crystal  space group  method  cell volume per atom [Å³ per atom]  observed
BaSrPt2Al12  I4/mmm  DFT-PBEsol  20  -
tetragonal RhPt5  P4/mmm  PET-MAD-S 1.6 (machine-learned potential)  15  -
AgAl7  R-3m  DFT-PBEsol  16  -
orthorhombic Nb2V3W3  Cmmm  DFT-r2SCAN  15  -
orthorhombic Mg6Sc6Zr2Ti  Fmmm  SevenNet-0 (machine-learned potential)  23  -
tetragonal Au10ZnAgSb2  I4/mmm  DFT-PBEsol  19  -
orthorhombic ZrFeP  Pnma  DFT (LDA)  13  -
monoclinic Gd2O3 (gadolinium(III) oxide)  C2/m  SevenNet-0 (machine-learned potential)  14  Gd2O3 (Ia-3): volume = 15.70 Å³/atom (diffraction)